DFT results

Within DFT-PBEsol, L12 Au3Ni in Pm-3m is found to have a volumetric mass density of 17.52 g/cc, an average nearest-neighbor distance ⟨d<sub>NN</sub>⟩ of 2.792 Å, a lattice parameter along the a axis of 3.949 Å and a ⟨d<sub>NN</sub>⟩ (Au site, 12-fold coordination) of 2.792 Å.

C3Si5 in R3m was studied in DFT-PBEsol, where its volumetric mass density equals 3.000 g/cc, its average nearest-neighbor distance ⟨d<sub>NN</sub>⟩ equals 1.880 Å, its lattice parameter along the a axis equals 3.125 Å, its unit cell dimension c equals 34.65 Å and its ⟨d<sub>NN</sub>⟩ (C site, 4-fold coordination) equals 1.863 Å.

Measurements on Li2SnF6 (P-31m) find a = 4.95, c = 4.56 Å (α, Li2ZrF6 type, low-temperature phase). Within DFT-PBE, Li<sub>2</sub>SnF<sub>6</sub> (lithium hexafluorostannate) in P-31m is found to have a volumetric mass density of 4.031 g/cc, an average nearest-neighbor distance ⟨d<sub>NN</sub>⟩ of 2.021 Å, a lattice parameter along the a axis of 5.033 Å, a unit cell dimension c of 4.629 Å and a ⟨d<sub>NN</sub>⟩ (Sn site, 6-fold coordination) of 2.013 Å.

TlGaSb<sub>2</sub> in P4/mmm was studied in DFT-PBEsol, where its volumetric mass density equals 8.335 g/cc, its average nearest-neighbor distance ⟨d<sub>NN</sub>⟩ equals 3.213 Å, its lattice parameter along the a axis equals 4.544 Å, its unit cell dimension c equals 4.995 Å and its ⟨d<sub>NN</sub>⟩ (Sb site, 12-fold coordination) equals 3.322 Å.

When ZnGeN2 (Pna21) is measured, a = 5.467, b = 6.446, c = 5.191 Å (powder XRD, on the paper's own axes). beta-NaFeO2-type zinc germanium nitride was studied in DFT-PBE, where its volumetric mass density equals 5.875 g/cc, its average nearest-neighbor distance ⟨d<sub>NN</sub>⟩ equals 1.920 Å, its lattice parameter along the a axis equals 5.510 Å, its cell length b equals 6.492 Å, its unit cell dimension c equals 5.248 Å and its ⟨d<sub>NN</sub>⟩ (Ge site, 4-fold coordination) equals 1.884 Å.

Fe<sub>2</sub>CoMn in P2/m was studied in DFT-PBEsol, where its volumetric mass density equals 8.681 g/cc, its average nearest-neighbor distance ⟨d<sub>NN</sub>⟩ equals 2.405 Å, its lattice parameter along the a axis equals 2.408 Å, its cell length b equals 3.937 Å, its unit cell dimension c equals 4.622 Å and its β (conventional cell) equals 100.0 °.

Within DFT-PBE, Cs<sub>2</sub>InSbBrCl<sub>5</sub> in I4mm is found to have a volumetric mass density of 3.355 g/cc, an average nearest-neighbor distance ⟨d<sub>NN</sub>⟩ of 2.954 Å, a lattice parameter along the a axis of 8.027 Å, a unit cell dimension c of 11.67 Å and a ⟨d<sub>NN</sub>⟩ (Sb site, 6-fold coordination) of 2.707 Å.

AlPN<sub>2</sub> in Pmma was studied in rev-vdW-DF2, where its volumetric mass density equals 3.043 g/cc, its average nearest-neighbor distance ⟨d<sub>NN</sub>⟩ equals 1.742 Å, its lattice parameter along the a axis equals 5.695 Å, its cell length b equals 3.311 Å, its unit cell dimension c equals 4.976 Å and its ⟨d<sub>NN</sub>⟩ (P site, 3-fold coordination) equals 1.736 Å.

Within DFT-PBEsol, ordered W<sub>0.5</sub>Mo<sub>0.5</sub>O<sub>2</sub> in Cmmm is found to have a volumetric mass density of 8.714 g/cc, an average nearest-neighbor distance ⟨d<sub>NN</sub>⟩ of 1.963 Å, a lattice parameter along the a axis of 6.966 Å, a cell length b of 6.994 Å, a unit cell dimension c of 2.690 Å and a ⟨d<sub>NN</sub>⟩ (Mo site, 6-fold coordination) of 2.019 Å.

Experiment gives LiMnPO4 (Pnma) a density of 3.34 g/cm³ (lithiophilite) and a = 10.419, b = 6.088, c = 4.73 Å (150 K, four-circle X-ray diffraction, on the paper's own axes). lithiophilite (lithium manganese phosphate) was studied in DFT-PBEsol (remark: not the ground state), where its volumetric mass density equals 3.496 g/cc, its average nearest-neighbor distance ⟨d<sub>NN</sub>⟩ equals 1.709 Å, its lattice parameter along the a axis equals 10.39 Å, its cell length b equals 6.078 Å, its unit cell dimension c equals 4.720 Å and its ⟨d<sub>NN</sub>⟩ (Mn site, 6-fold coordination) equals 2.181 Å.

Pb<sub>2</sub>CGe in P3m1 was studied in DFT-PBE, where its volumetric mass density equals 7.983 g/cc, its average nearest-neighbor distance ⟨d<sub>NN</sub>⟩ equals 2.483 Å, its lattice parameter along the a axis equals 4.119 Å and its unit cell dimension c equals 14.13 Å.

KLiH2Se2 in P-4m2 was studied in DFT-PBEsol, where its volumetric mass density equals 2.633 g/cc, its average nearest-neighbor distance ⟨d<sub>NN</sub>⟩ equals 2.010 Å, its lattice parameter along the a axis equals 5.735 Å, its unit cell dimension c equals 3.950 Å and its mean radius of the first coordination shell around the selenium site equals 1.488 Å.

Within DFT-PBEsol, ordered MgS<sub>0.6</sub>Se<sub>0.4</sub> in R3m is found to have a volumetric mass density of 2.609 g/cc, an average nearest-neighbor distance ⟨d<sub>NN</sub>⟩ of 2.469 Å, a lattice parameter along the a axis of 4.084 Å, a unit cell dimension c of 49.66 Å and a ⟨d<sub>NN</sub>⟩ (Mg site, 4-fold coordination) of 2.496 Å.

In the lab, SnF2 (monoclinic, C2/c) shows a density of 4.87 g/cm³ (single crystal). tetragonal stannous fluoride was studied in DFT-PBEsol, where its volumetric mass density equals 4.991 g/cc, its average nearest-neighbor distance ⟨d<sub>NN</sub>⟩ equals 2.127 Å, its unit cell dimension c equals 8.183 Å and its minimum distance from Sn to any other atom equals 2.127 Å.

HfMoCN in R3m was studied in DFT-PBE, where its volumetric mass density equals 11.15 g/cc, its average nearest-neighbor distance ⟨d<sub>NN</sub>⟩ equals 2.201 Å, its lattice parameter along the a axis equals 3.162 Å, its unit cell dimension c equals 15.50 Å and its ⟨d<sub>NN</sub>⟩ (Hf site, 6-fold coordination) equals 2.246 Å.

Sn<sub>2</sub>S<sub>2</sub>SeTe in P3m1 was studied in PBE+D3(BJ), where its volumetric mass density equals 5.688 g/cc, its average nearest-neighbor distance ⟨d<sub>NN</sub>⟩ equals 2.750 Å, its lattice parameter along the a axis equals 3.777 Å, its unit cell dimension c equals 12.01 Å and its ⟨d<sub>NN</sub>⟩ (Sn site, 6-fold coordination) equals 2.868 Å.

In experiments on TiAl2 (I41/amd), the density is 3.512 g/cm³ (X-ray density). TiAl<sub>2</sub> in P-3m1 was studied in DFT-PBEsol, where its volumetric mass density equals 3.458 g/cc, its average nearest-neighbor distance ⟨d<sub>NN</sub>⟩ equals 2.815 Å, its lattice parameter along the a axis equals 2.861 Å, its unit cell dimension c equals 6.900 Å and its ⟨d<sub>NN</sub>⟩ (Ti site, 6-fold coordination) equals 2.815 Å.

Experimentally, TiO2 (rutile, P42/mnm) has a density of 4.2 g/cm³ (293 K). TiO2 in P-3m1 was studied in PBE+D3(BJ), where its volumetric mass density equals 3.825 g/cc, its average nearest-neighbor distance ⟨d<sub>NN</sub>⟩ equals 1.973 Å, its lattice parameter along the a axis equals 2.978 Å, its unit cell dimension c equals 4.515 Å and its ⟨d<sub>NN</sub>⟩ (O site, 3-fold coordination) equals 1.973 Å.

Within DFT-PBEsol, Ca<sub>4</sub>AlGa<sub>3</sub>Si<sub>4</sub>H<sub>4</sub> in P3m1 is found to have a volumetric mass density of 3.216 g/cc, an average nearest-neighbor distance ⟨d<sub>NN</sub>⟩ of 2.070 Å, a lattice parameter along the a axis of 8.145 Å, a unit cell dimension c of 4.609 Å and a ⟨d<sub>NN</sub>⟩ (Ca site, 3-fold coordination) of 2.370 Å.

Within DFT-PBEsol, MnRhNiPb in F-43m is found to have a volumetric mass density of 11.77 g/cc, an average nearest-neighbor distance ⟨d<sub>NN</sub>⟩ of 2.688 Å, a lattice parameter along the a axis of 6.207 Å and a ⟨d<sub>NN</sub>⟩ (Pb site, 8-fold coordination) of 2.688 Å.

Ni<sub>2</sub>AgIn<sub>3</sub> in Cmmm was studied in DFT-r2SCAN, where its volumetric mass density equals 8.400 g/cc, its average nearest-neighbor distance ⟨d<sub>NN</sub>⟩ equals 2.659 Å, its lattice parameter along the a axis equals 5.608 Å, its cell length b equals 9.107 Å, its unit cell dimension c equals 4.411 Å and its ⟨d<sub>NN</sub>⟩ (Ag site, 10-fold coordination) equals 2.775 Å.

As measured, MoSSe (P3m1) has a = 3.25 Å (film, 1 layer, 13 K, STM height profile). MoSSe in P3m1 was studied in PBE+D3(BJ), where its volumetric mass density equals 6.210 g/cc, its average nearest-neighbor distance ⟨d<sub>NN</sub>⟩ equals 2.454 Å, its lattice parameter along the a axis equals 3.211 Å, its unit cell dimension c equals 24.79 Å and its ⟨d<sub>NN</sub>⟩ (Mo site, 6-fold coordination) equals 2.464 Å.

Measurements on Na3P (P63/mmc) find a density of 1.75 g/cm³ (X-ray density) and a = 4.98, c = 8.797 Å (Na3As type). Na3As-type sodium phosphide was studied in DFT-PBEsol, where its volumetric mass density equals 1.798 g/cc, its average nearest-neighbor distance ⟨d<sub>NN</sub>⟩ equals 2.870 Å, its lattice parameter along the a axis equals 4.928 Å, its unit cell dimension c equals 8.779 Å and its ⟨d<sub>NN</sub>⟩ (P site, 11-fold coordination) equals 3.055 Å.

In the lab, NiBi (P63/mmc) shows a = 4.07, c = 5.35 Å (NiAs type). Within DFT-PBEsol, NiAs-type nickel bismuthide is found to have a volumetric mass density of 11.77 g/cc, an average nearest-neighbor distance ⟨d<sub>NN</sub>⟩ of 2.641 Å, a lattice parameter along the a axis of 4.110 Å, a unit cell dimension c of 5.163 Å and a ⟨d<sub>NN</sub>⟩ (Bi site, 6-fold coordination) of 2.701 Å.

In2NAs in P-4m2 was studied in DFT-PBE, where its volumetric mass density equals 6.025 g/cc, its average nearest-neighbor distance ⟨d<sub>NN</sub>⟩ equals 2.354 Å, its lattice parameter along the a axis equals 3.955 Å, its unit cell dimension c equals 5.614 Å and its ⟨d<sub>NN</sub>⟩ (N site, 4-fold coordination) equals 2.273 Å.

NaSnIBr2 in P4/mmm was studied in DFT-PBE, where its volumetric mass density equals 3.373 g/cc, its average nearest-neighbor distance ⟨d<sub>NN</sub>⟩ equals 3.186 Å, its lattice parameter along the a axis equals 5.794 Å, its unit cell dimension c equals 6.284 Å and its ⟨d<sub>NN</sub>⟩ (I site, 2-fold coordination) equals 3.142 Å.

Within DFT-PBE, BaNaAl<sub>8</sub> in Cmmm is found to have a volumetric mass density of 2.758 g/cc, an average nearest-neighbor distance ⟨d<sub>NN</sub>⟩ of 2.824 Å, a lattice parameter along the a axis of 6.258 Å, a cell length b of 11.60 Å, a unit cell dimension c of 6.240 Å and a ⟨d<sub>NN</sub>⟩ (Na site, 16-fold coordination) of 3.519 Å.

Within DFT-PBE, CaLaAl2O6 in Fm-3m is found to have a volumetric mass density of 5.037 g/cc, an average nearest-neighbor distance ⟨d<sub>NN</sub>⟩ of 2.049 Å, a lattice parameter along the a axis of 7.570 Å and a ⟨d<sub>NN</sub>⟩ (Al site, 6-fold coordination) of 1.893 Å.

Within DFT (LDA), CdNiO2 in P3m1 is found to have a volumetric mass density of 6.604 g/cc, an average nearest-neighbor distance ⟨d<sub>NN</sub>⟩ of 1.953 Å, a lattice parameter along the a axis of 3.259 Å, a unit cell dimension c of 5.553 Å and a ⟨d<sub>NN</sub>⟩ (Ni site, 4-fold coordination) of 1.921 Å.

Within DFT-PBEsol, PbZnSe<sub>2</sub> in P3m1 is found to have a volumetric mass density of 6.162 g/cc, an average nearest-neighbor distance ⟨d<sub>NN</sub>⟩ of 2.559 Å, a lattice parameter along the a axis of 4.053 Å, a unit cell dimension c of 8.155 Å and a ⟨d<sub>NN</sub>⟩ (Zn site, 4-fold coordination) of 2.463 Å.

When Sc3SnC (Pm-3m) is measured, a = 4.516 Å (cubic antiperovskite). Within DFT-PBEsol, antiperovskite Sc<sub>3</sub>SnC is found to have a volumetric mass density of 4.890 g/cc, an average nearest-neighbor distance ⟨d<sub>NN</sub>⟩ of 2.428 Å, a lattice parameter along the a axis of 4.484 Å and a ⟨d<sub>NN</sub>⟩ (Sc site, 2-fold coordination) of 2.242 Å.

Within PBE+D3(BJ), Mo2S3Te in Imm2 is found to have a volumetric mass density of 6.001 g/cc, an average nearest-neighbor distance ⟨d<sub>NN</sub>⟩ of 2.450 Å, a lattice parameter along the a axis of 3.229 Å, a cell length b of 25.67 Å, a unit cell dimension c of 5.552 Å and a ⟨d<sub>NN</sub>⟩ (Mo site, 6-fold coordination) of 2.481 Å.